Calculated properties

We ran PET-MAD-S 1.6 (machine-learned potential) on wurtzite HgS (remark: doubtful: it includes the strain energy of another functional's geometry) and found that its formation energy is -0.23 eV/atom. In the lab, HgS (phase not stated) shows a formation enthalpy of -13.9 kcal/mol (298 K).

When Br₂CaPbSe₂Tl₂ [R3m, No. 160] is calculated with r2SCAN+rVV10, the lattice constant a is 4.286 Å, the lattice constant c is 47.85 Å, the density is 6.372 g/cm³, the mean distance to the nearest neighbour is 3.024 Å, the shortest distance from Pb to its first shell of neighbours is 2.992 Å and the longest distance from Pb to its first shell of neighbours is 3.131 Å.

When Ag₂MgS₃SeZr [Pm, No. 6] is calculated with PET-MAD-S 1.6 (machine-learned potential), the formation energy is -1.09 eV/atom.

When Ir₃MoPt₂ [C2/m, No. 12] is calculated with HSE06, the calculated band gap is 0.00 eV.

When ordered BaCaZnAs₀.₅P₀.₅Bi [Cm, No. 8] is calculated with HSE06, the shortest distance from Bi to its first shell of neighbours is 2.780 Å and the longest distance from Bi to its first shell of neighbours is 2.783 Å.

When RhSn₂ [Cmce, No. 64] (uniaxially strained by -2% along [100]) is calculated with r²SCAN, the longest distance from Rh to its first shell of neighbours is 2.866 Å and the mean transverse strain is 0.571 %.

When Pb₃SeTe₂ [P3̄m1, No. 164] is calculated with rSCAN, the formation energy is -0.56 eV/atom.

We ran LDA on AsSeU [I4/mmm, No. 139] and found that its net magnetic moment is 0.63 μB/atom. In the lab, AsSeU (P4/nmm) shows a saturation moment per atom of 0.43 μB (4.2 K, spontaneous moment from easy-axis magnetisation).

When F₃NiTl [Pm3̄m, No. 221] (at the lattice parameters of TlPdF₃) is calculated with HSE06, the calculated band gap is 4.33 eV.

When NiAs-type MgTe [P6₃/mmc, No. 194] (uniaxially strained by +1% along [11̄00]) is calculated with HSE06, the lattice constant c is 6.819 Å, the density is 4.823 g/cm³, the mean distance to the nearest neighbour is 2.962 Å, the shortest distance from Mg to its first shell of neighbours is 2.962 Å, the longest distance from Mg to its first shell of neighbours is 2.981 Å and the mean transverse strain is -0.278 %. When unstrained MgTe (wurtzite, P63mc) is measured, the density is 3.86 g/cm³ (calculated density).

When C40 Si₂Ta (biaxial ε∥ = +0.75%, (0001) plane) is calculated with CHGNet 0.3.0 (machine-learned potential), the energy relative to the unstrained cell is 0.790 meV/atom and the mean in-plane stress, positive in tension is 1.157 GPa.

We ran r²SCAN on Pb₂Rh [Fm3̄m, No. 225] and found that its density of states within about 0.2 eV of the Fermi level is 0.487 states/eV per atom, its mean Fermi velocity is 7.678 10⁵ m/s, its shear modulus (Hill average) is 23.89 GPa, its Young's modulus (Hill average) is 65.53 GPa, its elastic constant C11 is 130.5 GPa and its elastic constant C12 is 62.46 GPa.

When Cl₃Sb [Ama2, No. 40] is calculated with PET-OMat-S+D3(BJ) (machine-learned potential), the volume is 32.8 Å³/atom.

We ran HSE06@PBE on ordered Al₀.₅Ga₁.₅O₃ [R3, No. 146] (biaxial ε∥ = +1%, (0001) plane) and found that its calculated band gap is 4.92 eV. Experiment gives Al0.5Ga1.5O3 (alloy, monoclinic beta, C2/m) a band gap of 5.15 eV (film, XPS energy loss onset).

We ran r2SCAN+D3(BJ) on TaSeS [R3m] (R3m order with 15% unlike pairs) and found that its volume is 20.7 Å³/atom.

We ran PBEsol+DMFT on C₄N₄NiZn [P4₂/mcm, No. 132] (P = 9 GPa) and found that its largest lasting moment of a d shell in the paramagnet is 0.000 μB and its largest instantaneous moment of a d shell is 0.917 μB.

We ran PBEsol on Mn₂O₃ [R3̄c, No. 167] and found that its formation energy is -1.70 eV/atom. When Mn2O3 (bixbyite, Ia-3) is measured, the formation enthalpy is -959 kJ/mol, or -1.988 eV/atom (298 K).

We ran r²SCAN on ZrRhPdCo [Pmmm] and found that its formation energy is -0.58 eV/atom.

When ordered Hf₀.₅Ti₀.₅Zr₂Si₂ [P4/m, No. 83] is calculated with r²SCAN, the calculated band gap is 0.00 eV.

We ran HSE06 on AgYS2 [R3m] and found that its density is 4.558 g/cm³, its mean distance to the nearest neighbour is 2.582 Å, its lattice constant a is 3.970 Å, its lattice constant c is 20.89 Å and its mean distance from the Y site to its 6 nearest neighbours is 2.745 Å.

We ran r²SCAN on As₂S₂Te [I4/mmm, No. 139] (at the lattice parameters of Sb₂S₂Te) and found that its mean distance to the nearest neighbour is 2.781 Å and its mean distance from the As site to its 4 nearest neighbours is 2.536 Å.

When ZnGa3 [Cmmm] is calculated with PBEsol, the density of states within about 0.2 eV of the Fermi level is 0.325 states/eV per atom and the mean Fermi velocity is 12.96 10⁵ m/s.

When AuLa₄PdSn₈ [Cm, No. 8] is calculated with SOGGA (remark: doubtful: it includes the strain energy of another functional's geometry), the formation energy is -0.77 eV/atom.

We ran r²SCAN on NaAgMnTe2 [Cm] (at 0.5 GPa) and found that its mean electron effective mass is 1.11 m_e.